Computed values

When the (10-10) surface of L11 PtCu in R-3m (4.7 Å film) is calculated with PBE, the electron work function is 5.27 eV. We ran HSE06 on a sheet of hafnium disulphide in P63mc, #186 (2L) and found that its calculated smallest direct gap is 2.942 eV. We ran PW91 on the (001) facet of rock salt magnesium selenide (8.2 Å thick) and found that its E_vac − E_CBM is 3.41 eV. When Sn4SeSO6 in R3m, #160 is calculated with MACE-MPA-0 (machine-learned potential), the shear sound speed (polycrystalline) is 2.552 km s⁻¹ and the Debye temperature from elastic constants is 326.9 K. When the (010) facet of AlB2N3 in Cm, #8 (7.9 Å thick) is calculated with LDA, the surface energy is 1.69 J/m2. We ran PBE0@PBE on the (110) facet of GeSiO4 in C2221, #20 (5.0 Å thick) and found that its calculated bandgap is 7.04 eV. We ran LDA on the (110) surface of FeAl in Pm-3m (4.0 Å film) and found that its electron work function is 4.61 eV. When HfTiN2 in P4/mmm, #123 is calculated with PBEsol, the a-axis length is 3.094 Å and the unit cell dimension c is 4.373 Å. When InGaAl2O6 in R3, #146 is calculated with PBEsol, the atomic volume is 9.8 A^3/atom. When MgInAlO4 in R3m, #160 is calculated with PBEsol, the ε(0) is 8.9. When Li_C in carbon in Fd-3m, #227 (1/54 substitution) is calculated with PBEsol, the total spin magnetic moment of the cell is 1 Bohr magnetons and the max. atomic spin moment ms is 0.112 Bohr magnetons. When a sheet of WMoO6 in Pmc21, #26 (2L) is calculated with HSE06@PBE (remark: doubtful), the E_vac − E_CBM is 6.43 eV. When Co3NiAg4Cu8 in P3m1 is calculated with r²SCAN, the ρ_calc is 9.401 g/cm³, the avg. NN distance rNN is 2.541 Å, the a-axis length is 5.271 Å, the unit cell dimension c is 8.626 Å, the average bond length from Co to its 12 closest atoms is 2.643 Å and the average bond length from Ni to its 12 closest atoms is 2.638 Å. We ran r²SCAN on the (001) surface of FeSi-type RuSi in P213 (4.7 Å film) and found that its electron work function is 4.54 eV. We ran HSE06@PBE on the (010) facet of GaAlN2 in Cm, #8 (4.7 Å thick) and found that its calculated bandgap is 2.89 eV. When the (10-10) surface of SnO2 in P3121 (10.6 Å film) is calculated with PBE, the E_vac − E_CBM is 6.29 eV. When SnO2 (P42/mnm) is measured, the electron affinity is 4.8 eV. When the (111) surface of Ru in Fm-3m (6.6 Å film) is calculated with r²SCAN (remark: doubtful: it includes the strain energy of another functional's geometry), the surface energy is 2.39 J/m2. When the (110) facet of tantalum metal in Im-3m, #229 (11.7 Å thick) is calculated with EAM (force field), the surface energy is 1.97 J/m2. Experimentally, Ta (bcc, Im-3m) has a mean surface energy of 2.8 J/m². When a sheet of BiSb3Se2Te4 in Pm (1 layer) is calculated with PBEsol+D3, the E_vac − E_CBM is 4.35 eV. We ran PBE on silicon diselenide in P3121, #152 (remark: doubtful: it includes the strain energy of another functional's geometry) and found that its E_form is -0.30 eV atom⁻¹. When SiSe2 (Ibam) is measured, the formation enthalpy is -180 kJ/mol (298 K, thermochemical tables). We ran PBE on Sn_As in ilmenite-type lithium metaarsenate (12.5% Sn doping) and found that its a-axis length is 4.963 Å, its unit cell dimension c is 14.51 Å, its mean distance between the dopant and its 6 nearest neighbours is 2.073 Å and its ΔV/V (per-atom volumes) is 2.948 %. We ran PBEsol on a (10-10) film of MoC (about 8 Å thick, with P for the outermost C) and found that its avg. NN distance rNN is 2.170 Å, its thickness t measured between outermost atomic centres is 7.628 Å and its separation between a replacement atom and the closest atom in the rest of the thin film is 2.482 Å. We ran PBEsol on the (100) facet of YTeF in P4/nmm, #129 (12.2 Å thick) and found that its IP is 4.50 eV. We ran WC on Si7Ge in Cm, #8 and found that its calculated widest gap in the density of states around EF is 0.276 eV and its calculated HOMO-LUMO gap is 0.276 eV.